Task: estimate the DFT-HSE06 result for Cu2SrSiS4 (P3121).
Answer: average volume per atom 20.3 Å³ per atom

Task: estimate the r2SCAN+rVV10 result for MgNb2O6 (magnesium niobate) (P42/mnm) (no spin).
Answer: average volume per atom 11.3 Å³ per atom
Experimentally, MgNb2O6 (Pbcn) has a volume of 11.31 Å³/atom (diffraction).

Task: estimate the DFT-r2SCAN result for ZnCu2SiTe2S2 (Fmm2).
Answer: average volume per atom 22.0 Å³ per atom

Task: estimate the r2SCAN+rVV10 result for LiZr2As3O12 (R-3c).
Answer: average volume per atom 14.9 Å³ per atom

Q: What does DFT-r2SCAN give for Cu4HfY2Ge4 (Imm2)?
A: The average volume per atom is 16.7 Å³ per atom.

Q: What does DFT-HSE06 give for Ag2W2O7 (silver ditungstate) (P-1)?
A: The average volume per atom is 14.9 Å³ per atom.
When it is measured, the volume is 13.88 Å³/atom (diffraction).

Q: What does DFT-r2SCAN give for FeHfAs (Pnma)?
A: The average volume per atom is 15.5 Å³ per atom.

Q: What does r2SCANh give for AgCu15Zn8Si8S32 (P1)?
A: The average volume per atom is 18.1 Å³ per atom.